Calculated properties

cubic perovskite LaMnO3 / PBE / mean atomic volume: 11.9 A^3/atom; vs experiment: LaMnO3 (Pnma): volume = 12.24 Å³/atom (diffraction)
FeCoNi (Amm2, no. 38), biaxial ε_∥ = +3%, (001) plane / PBEsol / cell length a: 4.165 Å / b-axis lattice constant: 2.524 Å / cell length c: 12.55 Å / theoretical density: 8.732 g/cm3 / avg. NN distance r_NN: 2.437 Å / shortest Ni nearest-neighbour distance: 2.433 Å